Simulation summary

When Ta3SbS10 in P4mm is calculated with PET-OMat-S (machine-learned potential), the V/N is 38.9 Å3/atom. When hexagonal tungsten mononitride in #187 is calculated with PBE, the V/N is 10.4 Å3/atom. Experimentally, it has a volume of 10.23 Å³/atom (diffraction). We ran PBEsol on tetragonal Li4BN2Cl in #123 and found that its elastic stiffness constant C33 is 2.95 GPa, its elastic stiffness constant C44 is 1.37 GPa and its polycrystalline Poisson's ratio ν (Hill average) is 0.215. We ran PET-MAD-S 1.6 (machine-learned potential) on trigonal MoTiS4 in #164 (remark: doubtful: it includes the strain energy of another functional's geometry) and found that its formation energy from the elements is -1.15 eV per atom.